A (110) slab of B2 SrCd (14.0 Å thin film) was studied in PBEsol, where its workfunction equals 2.90 eV. Within HSE06@PBE, Ag3AsS3 (R3c) is found to have a calculated bandgap energy of 1.67 eV. Experimentally, it has a band gap of 2.0 eV (approximate). Mg₃TeO₆ (R3̄) was studied in PBEsol, where its a-axis length equals 8.618 angstrom and its lattice parameter c equals 10.37 angstrom. Experiment gives Mg3TeO6 (R-3) a = 8.597, c = 10.316 Å (rhombohedral Mg3TeO6 type, X-ray diffraction). A manganese atom occupying a zinc lattice site in Cd₂ZnS₃ (P3m1) (1/4 substitution) was studied in PBE, where its energy of substitution equals 0.45 eV. A slab cut parallel to the (101̄0) plane of RhBi (~7 Å thick, outermost Bi replaced by Zn) was studied in RPBE (remark: doubtful), where its D(E) averaged from about 0.2 eV below to about 0.2 eV above EF equals 0.483 states/eV per atom. The (010) surface of W2MoSi6 (Fmmm) (7.9 Å film) was studied in PBE, where its workfunction equals 4.48 eV. Within PET-MAD-S 1.6 (machine-learned potential), cubic perovskite CsCdF₃ is found to have a VRH shear modulus G of 26.73 GPa, an E_Hill of 70.14 GPa, a second-order elastic constant C11 of 106.6 GPa, a second-order elastic constant C12 of 39.90 GPa and a second-order elastic constant C44 of 23.05 GPa. In the lab, it shows a shear modulus of 28.5 GPa (single crystal), a C11 of 107.8 GPa (elastic wave velocities), a C12 of 40.5 GPa (elastic wave velocities) and a C44 of 25 GPa (elastic wave velocities). An oxygen atom occupying a nitrogen lattice site (next to 3 Al and 1 Ga) in Ga₅AlN₃P₃ (P3m1) (1/9 substitution) was studied in revPBE (remark: doubtful: it includes the strain energy of another functional's geometry), where its energy of substitution equals -2.05 eV. A (0001) slab of NaBi₃ (P6₃/mmc) (5.6 Å thin film) was studied in PBEsol, where its mean NN distance equals 3.332 angstrom, its slab thickness d between the centres of the outermost atoms equals 3.450 angstrom and its min. internuclear distance equals 3.273 angstrom. antiperovskite Fe₃PdN was studied in HSE06, where its max. atomic spin moment ms equals 3.014 μB. A (0001) slab of D024 HfPd₃ (P6₃/mmc) (11.6 Å thin film) was studied in r2SCAN, where its workfunction equals 4.93 eV. A (010) slab of MgZn₂Se₃ (Imm2) (18.3 Å thin film) was studied in r2SCAN, where its electron affinity (EA) equals 3.87 eV. A cadmium atom occupying an aluminum lattice site (site 2 of 3) in Ga₄Al₃As₇ (R3m) (1/9 substitution) was studied in r2SCAN, where its a-axis length equals 4.024 angstrom, its lattice parameter c equals 68.93 angstrom, its average distance from the dopant site to its 4 nearest neighbors equals 2.598 angstrom and its atomic volume change ΔΩ/Ω0 equals 0.905 %. A sulfur atom occupying a tellurium lattice site (next to 3 Pd) in PdPtTe₂ (R3m) (1/14 substitution) was studied in PBE+D3(BJ), where its D(E) averaged from about 0.4 eV below to about 0.4 eV above EF equals 0.483 states/eV per atom. Within GFN1-xTB (tight binding), a cobalt atom occupying a silicon lattice site (site 2 of 3) in Si₅C (I4̄m2) (1/45 substitution) is found to have a D(E) averaged from about 0.4 eV below to about 0.4 eV above EF of 0.193 states/eV per atom. Within PBE+D3(BJ), a sheet of VSeTe (P-3m1) (4 layers) is found to have a magnetic moment per atom of 0.30 μ_B/atom.